Within PBE+D3(BJ), WReS2Te2 in Pm is found to have a V/N of 21.8 Å³/atom.
Within PET-OMAD-S (machine-learned potential), As2Ga3Sb in #119 is found to have a V/N of 24.6 Å³/atom.
SiO2 in P6222 was studied in PBEsol, where its V/N equals 13.8 Å³/atom. In the lab, it shows a volume of 13.23 Å³/atom (diffraction).
Within PET-OMAD-S (machine-learned potential), Al4N3P in #215 is found to have a V/N of 12.7 Å³/atom.
cubic KNbO3 was studied in revPBE, where its V/N equals 13.3 Å³/atom. As measured, KNbO3 (P4mm) has a volume of 12.98 Å³/atom (diffraction).
Within PBEsol, CuZr in R-3m is found to have a V/N of 17.4 Å³/atom.
Within PBEsol, Ge3SeTe2 in #12 (at 2 GPa) is found to have a V/N of 23.4 Å³/atom.
Ba2OS in #123 was studied in r2SCAN+rVV10, where its V/N equals 27.6 Å³/atom.